β-Sn, -2.4% axial strain in the [110] direction by GFN1-xTB (tight binding) (remark: without LO-TO splitting) → highest Γ-point phonon frequency 212 cm^-1 [lab value: Sn (β-Sn, I41/amd): highest zone-centre phonon 126.6 cm⁻¹ (Γ5 mode, zero-pressure value of fit to pressure data, Raman spectroscopy)]
hcp Co, pressure: 5 GPa by GGA-PBEsol (remark: without LO-TO splitting) → highest Γ-point phonon frequency 284 cm^-1
SnPt<sub>2</sub>S<sub>6</sub> (P-3m1, trigonal) by rev-vdW-DF2 (remark: without LO-TO splitting) → highest Γ-point phonon frequency 345 cm^-1
ZrPtS<sub>4</sub> (P2/m, monoclinic), +2% axial strain in the [001] direction by PBE+D3(BJ) (remark: without LO-TO splitting) → highest Γ-point phonon frequency 336 cm^-1
rhombohedral perovskite CsGeCl<sub>3</sub>, +1.5% axial strain in the [1-100] direction by GGA-PBE (remark: without LO-TO splitting) → highest Γ-point phonon frequency 228 cm^-1 [lab value: unstrained CsGeCl3 (R3m): highest zone-centre phonon 237 cm⁻¹ (powder, unpolarised Raman)]
B2NP (P-6m2) by DFT-LDA (remark: without LO-TO splitting) → highest Γ-point phonon frequency 1380 cm^-1
PbVCSn (P3m1, trigonal) by PET-OMat-S (machine-learned potential) (remark: without LO-TO splitting) → highest Γ-point phonon frequency 532 cm^-1
InGa<sub>3</sub>Te<sub>4</sub> (P3m1, trigonal) by PBE+D3(BJ) (remark: without LO-TO splitting) → highest Γ-point phonon frequency 277 cm^-1
Cd<sub>2</sub>ZnS<sub>2</sub>Se (P3m1, trigonal) by DFT-LDA (remark: without LO-TO splitting) → highest Γ-point phonon frequency 329 cm^-1
TiSiO<sub>4</sub> (P321, trigonal) by DFT-LDA (remark: without LO-TO splitting) → highest Γ-point phonon frequency 1151 cm^-1
GeSi<sub>4</sub>C<sub>4</sub>Sn (P3m1, trigonal) by PET-OMat-S (machine-learned potential) (remark: without LO-TO splitting) → highest Γ-point phonon frequency 822 cm^-1
ZrNiGe<sub>2</sub>Si<sub>2</sub> (F222, orthorhombic) by PET-OMat-S (machine-learned potential) (remark: without LO-TO splitting) → highest Γ-point phonon frequency 305 cm^-1
PbSnO<sub>3</sub> (P4mm, tetragonal) by GGA-PBEsol (remark: without LO-TO splitting) → highest Γ-point phonon frequency 645 cm^-1
Fe3TeO6 (R3) by MACE-MPA-0 (machine-learned potential) (remark: without LO-TO splitting) → highest Γ-point phonon frequency 468 cm^-1
In<sub>2</sub>NAs (P-4m2, tetragonal) by revPBE+D3(BJ) (remark: without LO-TO splitting) → highest Γ-point phonon frequency 414 cm^-1
beta-PtO<sub>2</sub>, (001) in-plane biaxial strain of +1.2% by PET-OMat-S (machine-learned potential) (remark: without LO-TO splitting) → highest Γ-point phonon frequency 643 cm^-1 [lab value: unstrained PtO2 (α, P-3m1): highest zone-centre phonon 560 cm⁻¹ (Eg, highest of Raman-active modes only, Raman scattering)]